Calculated properties

| compound | space group | case | method | remark | result | experimental value |
|---|---|---|---|---|---|---|
| Ba8Pt8Te8SO47 | P1 | (01-1) surface | r²SCAN | may be polar | surface energy 1.0 J/m2 | - |
| RbBaPS$_4$ | Pnma, no. 62 | - | r2SCAN+rVV10 | - | energy of formation -1.4 eV/atom | - |
| Zn$_4$TeSe$_3$ | Pmm2, no. 25 | - | HSE06+D3 | - | calculated band gap 2.1 eV | - |
| 2H-NbSe$_2$ | P6$_3$/mmc, no. 194 | (0001)-oriented surface | r2SCAN+rVV10 | - | work function 5.6 eV | NbSe2 (P63/mmc): work function = 5.9 eV |
| Tb$_3$Se$_2$ | R-3m, no. 166 | $\mathrm{V_{Se}}^{0}$, Se-rich regime | r2SCAN+rVV10 | - | defect formation energy 4.7 eV | - |
| Hf$_2$CoGe$_2$ | C2/m, no. 12 | - | r²SCAN | - | volume 16 Å³/atom | - |
| La4Au3Ge | Pmm2 | (110) surface | r²SCAN | - | surface energy 0.8 J/m2 | - |
| Cd3ZnTe4 | I-42m | Ag on Cd's site | r2SCAN+rVV10, against HSE06's band edges | - | defect's acceptor level, above the valence-band top 0.16 eV; defect's deepest level, from the nearer band edge 0.16 eV | - |
| Sc2MoO6 | P321 | (10-10) surface | PET-MAD, on structures that it relaxed and DFT didn't | on (10−10), C next to Sc, H to O and Sc | barrier to splitting gaseous CH4 by a learned potential, which relaxed the structures 0.84 eV; barrier to splitting adsorbed CH4 by a learned potential, which relaxed the structures 1.13 eV; transition-state energy for splitting CH4 by a learned potential, which relaxed the structures 0.84 eV | - |
| NaMg$_6$GaO$_8$ | P4/mmm, no. 123 | (1 1 2)-oriented surface | r²SCAN | - | surface energy 2.3 J/m2 | - |
| AgCdGaTe$_3$ | Cm, no. 8 | (5 1 -2)-oriented surface | r2SCAN+rVV10 | - | surface energy 0.4 J/m2 | - |
| NiTiTeO₆ | No. 102 | - | r2SCAN+U | - | shear modulus 97 GPa; Young's modulus 251 GPa | - |
| HgCd2Se3 | Cc | Au on Hg's site | the study of a defect (r2SCAN+rVV10, along one configuration coordinate) | - | width of the defect's emission band at half its height, at 300 K 0.24 eV; defect's Huang-Rhys factor 14.0 | - |
| MgPdF$_6$ | R-3, no. 148 | - | HSE06 | - | calculated least direct gap 4.27 eV | - |
| Sr3Si2As4 | C2/c | - | r2SCAN+rVV10 | - | density 4.27 g/cm³; energy above competing phases -55 meV/atom; cohesive energy 4.08 eV/atom | - |
| CeCuGeH | P-3m1 | (01-12) surface | r²SCAN | on (01−12), nearest to Ge | barrier to splitting gaseous H2 in r2SCAN 0.029 eV | - |